DFT results

Task: estimate the PBE result for ZrMoP(10-10) in P-62m (17.9 Å film).
Answer: electronic density of states near the Fermi level (within about 0.2 eV) 0.503 states/eV per atom

Q: What does PET-OMat-S (machine-learned potential) give for Pd<sub>5</sub>Pt<sub>3</sub>Se<sub>8</sub> in P1?
A: The mean atomic volume is 20.4 Å³/atom.

Task: estimate the r²SCAN+rVV10 result for CoNiSi<sub>4</sub> in R-3m.
Answer: electronic density of states near the Fermi level (within about 0.2 eV) 0.168 states/eV per atom

Task: estimate the PBEsol result for Cl substituting for N (next to 2 Nb and 4 Ta) in Ta2NbN3 in Amm2 (1 in 15).
Answer: electronic density of states near the Fermi level (within about 0.4 eV) 0.194 states/eV per atom

Q: What does PBEsol give for hexagonal Na<sub>3</sub>Bi(0001) in P6<sub>3</sub>/mmc (9.6 Å film)?
A: The valence band maximum below the vacuum level is 2.85 eV.

Task: estimate the PBEsol result for LiNiOS(11-20) in R3m (6.1 Å film).
Answer: WF 4.77 eV

Q: What does r2SCAN give for the (10-10) surface of HfZr2CN2 in P-3m1 (8.4 Å film)?
A: The WF is 3.63 eV.

Task: estimate the r2SCAN result for SnGe2N4 in P21/m.
Answer: average distance between Ge and its 4 nearest neighbours 1.851 Å and average distance between Sn and its 4 nearest neighbours 2.016 Å

Q: What does PBEsol give for vacancy-ordered double perovskite Cs<sub>2</sub>SnI<sub>6</sub>(111) (6.7 Å film)?
A: The valence band maximum below the vacuum level is 5.69 eV.
In experiments on Cs2SnI6 (Fm-3m), the ionisation energy is 5.94 eV (powder, 300 K, UPS).

Task: estimate the r2SCAN result for the (11-20) surface of trigonal BaSi2 in P-3m1 (4.1 Å film).
Answer: theoretical bandgap energy 0.00 eV
Experiment gives bulk BaSi2 (Pnma) a band gap of 1.3 eV.

Task: estimate the vdW-DF result for a neutral O vacancy (4-fold site) in LaYO<sub>3</sub> in P3m1 (30-atom cell, from the pure elements) (remark: doubtful: it includes the strain energy of another functional's geometry).
Answer: ΔE<sub>f</sub> 6.88 eV

Q: What does r2SCAN give for the (010) surface of Nb2As3P in Cm (8.3 Å film)?
A: The γ<sub>surf</sub> is 1.71 J/m2.